According to DFT-r2SCAN, La2RhIn8 (P4/mmm) (no spin) has a density of 7.78 g/cm³, a cohesive energy of 3.54 eV/atom and a states at Fermi level of 0.39 per eV per atom.
At the DFT-HSE06 level, LiOCN (R3m) shows a theoretical least direct gap of 6.50 eV, a density of 1.84 g/cm³ and an energy above competing phases of 144 meV/atom.
At the r2SCAN+U level, Rb2CoI4 (P21/m) shows a formation energy of -1.16 eV per atom.
According to DD-r2SCANH with spin-orbit coupling, Li2BaTiO4 (Ama2) has a theoretical band gap of 7.49 eV.
According to DFT-r2SCAN, ZnV2O6 (P-1) has a volume of 24.3 Å³ per atom. As measured, ZnV2O6 (C2) has a volume of 11.07 Å³/atom (diffraction).
According to r2SCAN+U, W3Mo2F15 (R-3m) has a magnetic moment of 0.00 μB per atom.
According to r2SCAN+rVV10, KMnNi3As3 (Cmcm) has a largest atomic moment of 4.10 μB, a magnetisation of 0.00 T, a size of the spin polarisation at Fermi level of 0.0 % and a lead of parallel spins over the best other order of -22 meV per magnetic atom.
At the r2SCAN+rVV10 level, Cs2NaVO4 (P21/m) shows a shear modulus of 18 GPa and a Young's modulus of 47 GPa.
According to DFT-PBE, Li2MnF4 (R3m) has a magnetic moment of 0.00 μB per atom.
At the DFT-r2SCAN level, zinc-blende FeAs (F-43m) shows a largest atomic moment of 3.23 μB, a magnetisation of 0.00 T, a size of the spin polarisation at Fermi level of 0.0 % and a lead of parallel spins over the best other order of -334 meV per magnetic atom. When FeAs (MnP type, Pnma) is measured, the ordered moment is 0.5 μB (for Fe, double-helical spin order).
At the r2SCAN+U level, BaPbLaFeO6 (P21) shows a volume of 13.9 Å³ per atom.
According to DFT-r2SCAN, double perovskite Ca2ZnWO6 has a volume of 11.7 Å³ per atom.